Q: What does GGA-PBEsol give for TiCu2Al (space group Fm-3m)?
A: The volume is 13.2 Å³ per atom.
Measurements on it find a volume of 13.66 Å³/atom (diffraction).

Q: What does GGA-PBEsol give for InBAs2 (space group #160)?
A: The density of states within about 0.2 eV of the Fermi level is 0.132 states/eV per atom.

Q: What does GW (G₀W₀@PBE) give for zinc blende BP (space group #216) (under uniaxial strain of +2% in the [111] direction, other dimensions fixed)?
A: The theoretical smallest direct gap is 4.000 eV.
Measurements on BP (F-43m) find a smallest direct gap of 4.25 eV (film, photo- and electroreflectance).

Task: estimate the BLYP result for RbO3Br (space group #160) (biaxially strained by +0.5% in the (0001) plane) (remark: doubtful: it relaxed to a cell whose proportions differ from the given one's by over 8%).
Answer: volume 20.7 Å³ per atom

Q: What does GGA-PBEsol give for L21 HfPd2In?
A: The density of states within about 0.2 eV of the Fermi level is 0.580 states/eV per atom, the mean Fermi velocity is 4.605 10⁵ m/s, the shear modulus (Hill average) is 40.59 GPa, the Young's modulus (Hill average) is 112.6 GPa, the elastic constant C11 is 186.1 GPa and the elastic constant C12 is 154.9 GPa.

Task: estimate the r²SCAN result for ordered Al0.5Sc0.25In0.25N (space group #99).
Answer: volume 10.4 Å³ per atom

Task: estimate the GGA-PBEsol result for Nb2CP (space group #194).
Answer: density of states within about 0.2 eV of the Fermi level 0.320 states/eV per atom

Task: estimate the GGA-PBEsol result for CsCl-type HfRu.
Answer: density of states within about 0.2 eV of the Fermi level 0.216 states/eV per atom, Drude plasma energy (mean over directions) 4.411 eV and resistivity times mean free path, ρλ (mean over directions) 20.78 10⁻¹⁶ Ω m²

Task: estimate the BLYP result for AgAu (space group #156).
Answer: formation energy -0.03 eV per atom
Measurements on Ag0.5Au0.5 (alloy, Fm-3m) find a formation enthalpy of -0.95 kcal/mol (solid solution).

Q: What does PET-OMAD-S (machine-learned potential) give for Mg3Sb2 (space group #164)?
A: The volume is 25.7 Å³ per atom.
Experimentally, it has a volume of 26.18 Å³/atom (diffraction).

Task: estimate the r²SCAN result for W2Ta (space group #139).
Answer: density of states within about 0.2 eV of the Fermi level 0.393 states/eV per atom, mean Fermi velocity 7.853 10⁵ m/s, Drude plasma energy (mean over directions) 6.608 eV, Drude plasma energy (in the basal plane) 6.816 eV, Drude plasma energy (along c) 6.172 eV and resistivity times mean free path, ρλ (mean over directions) 10.18 10⁻¹⁶ Ω m²

Task: estimate the GGA-PBEsol result for AgIr3 (space group Pm-3m).
Answer: density 19.44 g/cm³, mean distance to the nearest neighbour 2.745 Å, lattice constant a 3.882 Å, mean distance from Ir to its 12 nearest neighbours 2.745 Å and mean distance from Ag to its 12 nearest neighbours 2.745 Å

Q: What does optB86b-vdW give for 4H hexagonal Ag (P63/mmc starting geometry)?
A: The theoretical band gap is 0.00 eV.
Experiment gives Ag (Fm-3m) a band gap of 0 eV (a metal, no gap).

Q: What does GGA-PBEsol give for BaScGeH (space group #187)?
A: The density is 4.841 g/cm³, the mean distance to the nearest neighbour is 2.507 Å, the lattice constant a is 4.687 Å, the lattice constant c is 4.615 Å and the mean distance from the Sc site to its first shell of neighbours is 2.308 Å.

Task: estimate the GGA-PBEsol result for Nb3Ag (space group #65).
Answer: density of states within about 0.2 eV of the Fermi level 0.727 states/eV per atom, mean Fermi velocity 4.492 10⁵ m/s, Drude plasma energy (mean over directions) 5.690 eV and resistivity times mean free path, ρλ (mean over directions) 9.496 10⁻¹⁶ Ω m²

Task: estimate the GGA-PBE result for C11b TaNi2 (uniaxial strain ε = -1% along [110]).
Answer: density of states within about 0.2 eV of the Fermi level 0.440 states/eV per atom and mean Fermi velocity 4.181 10⁵ m/s